Calculated properties

When Nb2WSi3Ge3 in No. 5 is calculated with HSEsol, the computed band gap Eg is 0.00 eV.

We ran HSE12 on Mo2GaC(11-20) surface in No. 160 (slab thickness = 6.0 Å) and found that its computed band gap Eg is 0.00 eV. In experiments on bulk Mo2GaC (MAX phase), the band gap is 0 eV (a metal, no gap).

We ran GGA-PBEsol on MgTi2C(11-20) surface in No. 160 (slab thickness = 4.6 Å) and found that its computed band gap Eg is 0.00 eV.

We ran HSE on SrIn2I4 in No. 12 and found that its computed band gap Eg is 3.13 eV.

We ran HSE on CdZn3Se2Te2(11-20) surface in No. 160 (slab thickness = 10.5 Å) and found that its computed band gap Eg is 2.32 eV.

We ran HSE on NaAg11Sb4O16 in No. 3 and found that its computed band gap Eg is 1.25 eV.

When Hf5Rh4Cu(110) surface in No. 123 (slab thickness = 9.2 Å) is calculated with HISS, the computed band gap Eg is 0.00 eV.

When Ca2TeF2 in No. 69 is calculated with DD-PBE0, the computed band gap Eg is 2.60 eV.

When HfTi2VO8(001) surface in No. 71 (slab thickness = 9.9 Å) is calculated with HISS, the computed band gap Eg is 3.21 eV.

We ran HSE12 on the (001) surface of La2Sb in Pnma (15.7 Å film) and found that its computed band gap Eg is 0.00 eV. When bulk La2Sb (I4/mmm) is measured, the band gap is 0 eV (a metal, no gap).

We ran HSE on the (100) surface of Fe5Ga in C2/m (10.4 Å film) and found that its computed band gap Eg is 0.00 eV.

We ran GGA-PBEsol on ScAlGe(100) surface in No. 129 (slab thickness = 15.4 Å) and found that its computed band gap Eg is 0.00 eV.

We ran HSE on Rh2In2Sn(101) surface in No. 127 (slab thickness = 11.4 Å) and found that its computed band gap Eg is 0.00 eV.

When La2Fe2Al2C in No. 12 is calculated with HSE, the computed band gap Eg is 0.00 eV.

When CsZnI3 in No. 12 is calculated with HSEsol, the computed band gap Eg is 4.14 eV.

When CeOsSi3 in No. 107 is calculated with GGA-PBEsol, the computed band gap Eg is 0.00 eV.

We ran HSE on CaZn3Al in I4mm and found that its computed band gap Eg is 0.00 eV.

We ran HISS on the (110) surface of YHOSe in P21/m (12.5 Å film) and found that its computed band gap Eg is 2.97 eV.

We ran HSE on Sc4Ni2GaGe4(110) surface in No. 12 (slab thickness = 11.4 Å) and found that its computed band gap Eg is 0.00 eV.

When TaWNi12Ga2 in No. 139 is calculated with DFT-LDA, the computed band gap Eg is 0.00 eV.

When WCo2Ni(100) surface in No. 139 (slab thickness = 3.6 Å) is calculated with HSE, the computed band gap Eg is 0.00 eV.

We ran vdW-DF3-opt1 on CsPdTe(010) surface in No. 12 (slab thickness = 9.1 Å) and found that its computed band gap Eg is 0.17 eV.

When Cd3Zn2SeTe4(100) surface in No. 119 (slab thickness = 4.4 Å) is calculated with HSE, the computed band gap Eg is 2.44 eV.

When Pd2AuCuSn4 in P-3m1 is calculated with HSEsol, the computed band gap Eg is 0.00 eV.

We ran r²SCAN on InAlPSb(11-20) surface in No. 156 (slab thickness = 8.5 Å) and found that its computed band gap Eg is 1.40 eV.

We ran HSE on MgGa12(001) surface in No. 204 (slab thickness = 3.9 Å) and found that its computed band gap Eg is 0.00 eV.

We ran GGA-PBEsol on TmNi2P2 in No. 139 and found that its computed band gap Eg is 0.00 eV.

We ran r²SCAN on Sc3CuO(110) surface in No. 63 (slab thickness = 9.4 Å) and found that its computed band gap Eg is 0.00 eV.

We ran HSE on MgY2Au(110) surface in No. 123 (slab thickness = 10.4 Å) and found that its computed band gap Eg is 0.00 eV.

We ran HSE on the (010) surface of ZnGePAs in Cc (15.7 Å film) and found that its computed band gap Eg is 1.21 eV.

We ran HSE on ordered InP0.6As0.4(100) surface in No. 5 (slab thickness = 4.7 Å) and found that its computed band gap Eg is 0.00 eV. In experiments on InP0.6As0.4 (alloy, F-43m), the band gap is 0.93 eV (film, 4 K, photoluminescence).

We ran HSE on Sr2ScBiO6 in No. 148 and found that its computed band gap Eg is 3.91 eV.